Calculated properties

Crystal & Symmetry & Case & experiment & Functional & Remark & Result \\
\hline
NdNiSi2 & Cmcm, no. 63 & - & - & r2SCAN meta-GGA & 4f moments left out & magnetic moment 0.00 Bohr magnetons per atom \\
Ca4MnO5 & C2/m, no. 12 & temperature: 300 & - & Boltzmann equation in the hybrid HSE06 & without scattering by spins & direction-averaged lattice thermal conductivity κ_lat at 300 K from the HSE06 phonon BTE 4.56 W/m-K; lowest principal lattice thermal conductivity κ_lat at T = 300 K with the HSE06 hybrid functional 3.70 W/m-K; κL,max/κL,min (HSE06, 300 K) 1.52 \\
CaZnSe2 & Pmn21 & - & - & r²SCAN+rVV10 & - & average volume per atom 23.8 Å³ per atom \\
tetragonal SrMoO4 & - & temperature: 300 & thermal conductivity 4.04 W/(m K) (in the basal plane, 295 K, quoted from Flournoy and Brixner 1965) & Boltzmann equation in PET-MAD, on a structure that the potential relaxed and DFT didn't & - & MLIP-BTE ⟨κ_lat⟩ at 300 K 3.77 W/m-K; MLIP-BTE lattice thermal conductivity κL in the best-conducting direction at 300 K 4.07 W/m-K; lattice contribution to the thermal conductivity at 300 K, minimized over direction (Boltzmann equation, ML interatomic potential) 3.17 W/m-K; ratio of largest to smallest principal lattice thermal conductivity at 300 K from the phonon Boltzmann equation with a machine-learnt potential 1.28; isotopically pure mean κL at 300 K (MLIP, BTE) 3.85 W/m-K; MLIP-BTE average phonon linewidth normalized by frequency at 300 K 2.21 % \\
corundum-type In2S3 & - & - & In2S3 (I41/amd): density 4.63 g/cm³, cohesive energy 3.45 eV per atom (heats of formation) & r2SCAN meta-GGA & - & density 4.85 g/cm³; energy above the convex hull of competing phases 21 meV atom⁻¹; cohesive energy 3.48 eV per atom \\
Pb3SiO8 & P3221 & (10-10) surface & - & r2SCAN meta-GGA & - & surface energy γ 0.44 J m-2 \\
BaIn2Sb4 & Pnma, no. 62 & temperature: 900, bands: hse06, carriers: holes, doping: 19 & - & r²SCAN's bands fitted to HSE06's (with spin-orbit coupling) & - & bandgap of the input band structure (HSE06 with SOC) 0.47 eV \\
Li2CdSnS4 & Pmn21 & - & - & r²SCAN, of the electrons alone, at long wavelengths & - & birefringence 0.089; refractive index (RI) 2.149 \\
Nb8Os(101) surface & I4/mmm, no. 139 & - & - & r2SCAN meta-GGA & - & work function Φ 3.61 eV \\
Ca2BiScO6 & P21/c, no. 14 & - & - & r²SCAN, harmonic & - & r2SCAN frequency of the lowest optical mode at Γ (negative values denote imaginary frequencies) 86 1/cm; highest Γ-point phonon frequency without LO-TO splitting (r2SCAN) 678 1/cm; r2SCAN frequency of the softest cell-doubling mode (imaginary shown as negative) 67 1/cm; largest imaginary phonon frequency (r2SCAN, given as negative, 0 if none) 0 1/cm; highest lattice vibrational frequency from the r2SCAN meta-GGA 686 1/cm; mean vibrational frequency from the r²SCAN functional 320 1/cm \\
MoNi8 & I4/mmm, no. 139 & wavelength: 633, thickness: 10 & - & DFT (PBEsol) & - & minimum plasma energy over polarizations 3.86 eV; median-to-maximum ratio of the plasma frequencies along the three principal axes 1; optical reflectance for 633 nm light 72 %; plasmonic figure of merit −ε′/ε″ at 633 nm 0.53; CIE 1976 lightness (L*) 88; redness (a*) 0.00 \\
Zr3Cd2O & P4132, no. 213 & - & - & r2SCAN meta-GGA & the magnetic order is undecided & magnetic moment 0.11 Bohr magnetons per atom \\